DFT results

compound & symmetry & system & theory & remark & theoretical band gap [eV] & measured \\
\hline
BaCaZr2O6 & P4/mmm & - & r2SCAN meta-GGA & - & 3.80 & - \\
LaH2F & P6/mmm & +0.8% uniaxial strain parallel to [11-20] & HSE06@PBE & - & 3.19 & - \\
FePtNi6 & P4/mmm & - & optB88-vdW & - & 0.00 & - \\
Sc2GaAlO6 & P-6m2 & - & revPBE & - & 3.35 & - \\
LiCrNbO4 & P4322 & - & DFT-LDA & - & 0.00 & - \\
MgBeO2 & P3m1 & +1.5% uniaxial deformation along [1-100], cell otherwise fixed & GW (G₀W₀@PBE) & - & 6.88 & - \\
Cd5Hg2SeTe6 & Imm2 & (001) in-plane biaxial strain of +3% & r2SCAN meta-GGA & - & 0.45 & - \\
Rb3CsCl3I & Pm-3m & - & PBE+D3(BJ) & - & 4.39 & - \\
orthorhombic tridymite (silicon dioxide) & C2221 & -2% uniaxial strain parallel to [001] & DFT (PBEsol) & - & 5.60 & unstrained SiO2 (quartz, P3121): band gap 9.0 eV (approximate) \\
MnPSe3 & R-3 & - & HSE06 hybrid DFT & - & 2.15 & band gap 2.27 eV (rhombohedral van der Waals layered, optical absorption) \\
SiSe2 (silicon diselenide) & Ibam & cell parameters taken from SiS2 & PBE0 & - & 2.50 & unstrained SiSe2 (phase not stated): band gap 2.4 eV \\
Sr2HfSnO6 & P4/m & - & HSE06@PBE & - & 4.95 & - \\
MgTi4O8 & R-3m & under biaxial strain of +1.6% in the (0001) plane, other dimensions fixed & GFN1-xTB (tight binding) & - & 0.00 & - \\
rutile-type zirconium oxide & - & - & HSE06@PBE & - & 5.49 & ZrO2 (phase not stated): band gap 5.6 eV (nominal reported gap) \\
Cs4HFI2 & Cmmm & - & PBE0@PBE & - & 4.59 & - \\
cubic hafnium dioxide & - & - & HSE06@PBE & - & 5.54 & HfO2 (amorphous): band gap 5.7 eV (electron energy loss spectroscopy) \\
CsRbCl2 & P-3m1 & - & DFT-LDA & - & 4.76 & - \\
WMoS4 & - & free-standing 2D crystal & DFT (PBE) & - & 1.82 & - \\
Si3Sb4 & Fd-3m & - & HSEsol & - & 0.00 & - \\
MnTe (manganese(II) telluride) & Cmc21 & +1.5% uniaxial strain parallel to [010] & HSEsol & doubtful: the step to a band edge, which was taken from another method's bands, may not hold here & 2.86 & unstrained MnTe (NiAs type, P63/mmc): band gap 1.3 eV (bulk crystal) \\
LaRu2P2 & I4/mmm & - & LAK & - & 0.00 & band gap 0 eV (a metal, no gap) \\
GaAs (gallium(III) arsenide) & - & - & rSCAN & - & 0.92 & band gap 1.42 eV (sphalerite, 298 K) \\
Cs2Pt3S2Se2 & Fmm2 & +2% biaxial strain in the (001) plane, other dimensions held & DFT (PBEsol) & - & 1.41 & - \\
Ge (germanium) & - & - & PBE0 & - & 0.70 & - \\